Computed values

| Compound | Symmetry | Case | Functional | Remark | Result | lab value |
|---|---|---|---|---|---|---|
| Zr3In2Al(1 1 0) surface | P4/mmm, #123 | film thickness 8.7 Å | r2SCAN meta-GGA | - | mean distance to the nearest neighbour 3.010 Å; distance between the film's outermost nuclei 6.804 Å; shortest distance between two atoms 2.915 Å | - |
| Fr2Se | Fm-3m | (110) surface, 11.9 Å film | r2SCAN meta-GGA | - | surface energy 0.18 J/m² | - |
| MgNi4Sb | F-43m | Zn substituting for Mg, 1 in 4 | GGA-PBEsol | - | density of states within about 0.4 eV of the Fermi level 1.005 states/eV per atom | - |
| Mg2Hg8S2Te7Se | Pm | - | GGA-PBEsol | - | energy of formation -0.29 eV per atom | - |
| ε-Fe2N-type W2C | - | In-on-W substitution, 1 in every 18 substituted | r2SCAN meta-GGA | - | density of states within about 0.4 eV of the Fermi level 0.476 states/eV per atom | - |
| Sr2SnO4 | Fddd, #70 | - | r2SCAN meta-GGA | - | shear modulus (Hill average) 29.40 GPa; Young's modulus (Hill average) 78.38 GPa; Poisson's ratio (Hill average) 0.333; longitudinal speed of sound in a polycrystal 4.941 km/s; transverse speed of sound in a polycrystal 2.473 km/s; elastic Debye temperature 317.1 K | - |
| MnCo3 | R-3m | (0001) surface, 9.9 Å film | r2SCAN meta-GGA | - | density of states within about 0.2 eV of the Fermi level 1.044 states/eV per atom; spin polarisation near the Fermi level -50.56 % | - |
| Cu3AgTiTe4 | I222, #23 | - | r2SCAN meta-GGA | - | onset of strong absorption (10 per μm) 1.461 eV; reflectance at 589 nm 45.38 %; refractive index at 589 nm 3.689; extinction coefficient at 589 nm 2.243; refractive index at 193 nm 1.885; extinction coefficient at 193 nm 1.796 | - |
| NbAu4(1 1 0) surface | I4/m, #87 | film thickness 4.5 Å | GGA-PBEsol | - | work function 4.98 eV | - |
| Nb3VRu4 | P4/mmm, #123 | neutral Nb monovacancy (14-fold site), pure-element reservoirs, 32-atom supercell | GGA-PBEsol | - | defect formation energy 2.06 eV | - |
| BePb3S4 | P-43m, #215 | - | HSE06 hybrid DFT | doubtful | theoretical band gap 0.36 eV | - |
| Cd2Hg2SSe3 | P3m1, #156 | - | GGA-PBEsol | - | elastic constant C44 12.33 GPa; Poisson's ratio (Hill average) 0.375; longitudinal speed of sound in a polycrystal 3.284 km/s; transverse speed of sound in a polycrystal 1.470 km/s; elastic Debye temperature 163.3 K | - |
| Hf5Ru4Zn(1 1 0) surface | P4/mmm, #123 | film thickness 9.1 Å | r2SCAN meta-GGA | - | density of states within about 0.2 eV of the Fermi level 0.672 states/eV per atom | - |
| Ba2HoNbO6(1 1 0) surface | Fm-3m, #225 | film thickness 5.9 Å | r2SCAN meta-GGA | - | net moment 0.40 μB per atom | - |
| BaAu2BiSb | P4/nmm | - | WC | - | density of states within about 0.2 eV of the Fermi level 0.394 states/eV per atom | - |
| Ag4Si(0 0 1) surface | P-421c, #114 | film thickness 8.6 Å | GGA-PBEsol | - | mean distance to the nearest neighbour 2.521 Å; distance between the film's outermost nuclei 7.026 Å; shortest distance between two atoms 2.488 Å | - |
| Ti3Zn3N | Fd-3m, #227 | In-on-Zn substitution (6-fold site), 1 in every 12 substituted | GGA-PBEsol | - | substitution energy 0.55 eV | - |
| Mo3Ge2Si4 | I4/mmm, #139 | - | GGA-PBEsol | - | volume 13.8 Å³ per atom | - |
| BeZnTe2 | P3m1, #156 | - | GGA-PBEsol | - | mean electron mass 0.34 electron masses | - |
| Cu2HgI4 | P-42m, #111 | S-on-I substitution, 1 in every 16 substituted | HSE06 hybrid DFT | doubtful: a missing or small moment may come from starting with too little spin, or none | theoretical widest gap near the Fermi level 1.379 eV; theoretical gap between filled and empty levels 0.000 eV | Cu2HgI4 (I-42m): band gap 1.96 eV (film, optical measurement) |
| BeZn3Se4(11-20) surface | R3m, #160 | film thickness 7.8 Å | HSE06 hybrid DFT | - | theoretical band gap 3.20 eV | - |
| MgScPt(10-10) surface | P-62m, #189 | film thickness 18.4 Å | N12 | - | theoretical band gap 0.00 eV | - |
| Cs2MgPb | Cmcm, #63 | neutral Pb on the Mg site, simulation box of 32 atoms | PBE0 | - | theoretical widest gap near the Fermi level 0.982 eV; theoretical gap between filled and empty levels 0.982 eV | - |
| IrPdCuGa | F-43m | (110) surface, 10.6 Å film | BEEF-vdW | - | work function 5.11 eV | - |